DFT (PBEsol) run on HfZrS₃Te, neutral zirconium vacancy in a sheet, 36-atom supercell (remark: doubtful) finished: work function Φ = 5.69 eV
DFT (PBEsol) run on diamond-cubic Ge (Fd-3m), neutral Ge vacancy, 32-atom cell finished: mean outward NN displacement Δr around the defect = -0.401 Å, displacement d_max of the most displaced host atom = 0.401 Å
DFT (PBE) run on tetragonal HfS₂ (hafnium disulfide) (I-42d, No. 122), (110) slab, thickness t = 7.8 Å (remark: doubtful: the cells may differ in a second way, such as a distortion that only some of them made, so their differences needn't come from the stated change) finished: ionization energy = 6.65 eV
rev-vdW-DF2 run on PdSe2 (Pa-3), (001) surface, 6.3 Å film (remark: doubtful: it includes the strain energy of another functional's geometry) finished: surface energy per unit area = 0.47 J m-2
DFT (PBE) run on Sc3Al2N5 (R-3m) finished: unit-cell parameter a = 3.085 Å, lattice constant c = 37.45 Å
DFT (PBE) run on tetragonal HfTiO₄ (hafnium titanate) (P-42₁m, No. 113), (100) slab, thickness t = 9.3 Å finished: ionization energy = 7.63 eV
AM05 run on trigonal CdZnS₂ (P3m1, No. 156), (11-20) slab, thickness t = 6.0 Å finished: ionization energy = 6.11 eV
PBE+D3(BJ) run on orthorhombic Ca₂PbO₄ (calcium plumbate) (Pbam, No. 55) finished: calculated largest gap near EF = 1.605 eV, calculated energy gap between occupied and unoccupied states = 1.605 eV; vs observed: optical gap = 2.94 eV (from a Tauc plot, at an unstated temperature, by diffuse reflectance, on a powder)
BLYP run on tetragonal K₂HgO₂ (I4/mmm, No. 139), (100) slab, thickness t = 7.8 Å finished: ionization energy = 2.10 eV
HSEsol run on monoclinic GeSiO₄ (P2₁/c, No. 14), (001) slab, thickness t = 7.1 Å finished: EA = 3.67 eV
PBEsol+D3 run on trigonal Mg₂HgS₂Se (P3m1, No. 156), bismuth atom occupying a selenium lattice site, sublattice concentration 1/4 (remark: doubtful: the moment doesn't fit the electron count, so bands are partly filled on this k-mesh) finished: M_tot per cell = 0.540 μB, largest local spin magnetic moment μ_spin = 0.093 μB
rev-vdW-DF2 run on c-silicon, (110) slab, H-terminated 5.8 Å slab finished: ionization energy = 5.04 eV
rev-vdW-DF2 run on FeSi-type RuGe, (001) slab, thickness t = 9.8 Å finished: surface energy per unit area = 1.88 J m-2
DFT (PBEsol) run on rhombohedral KNaPd₄O₆ (R3m, No. 160) (remark: doubtful: it includes the strain energy of another functional's geometry) finished: enthalpy of mixing ΔH_mix from the R-3m end members KPd₂O₃ and NaPd₂O₃ = 10.03 meV per atom
TPSS run on ZrO₂ (zirconia), (010)-oriented slab, thickness of about 8 Å, with substitution of the outermost Zr by Sn finished: EA = 4.03 eV
PBE+D3(BJ) run on rhombohedral WSSe (R3m, No. 160), 2D sheet, 4-layer slab (remark: doubtful: the gap is so narrow that the bands may be crossed or inverted) finished: calculated minimum direct band gap = 0.243 eV; vs observed: WSSe (alloy, P63/mmc): optical gap = 1.77 eV (1 layer, micro-photoluminescence peak)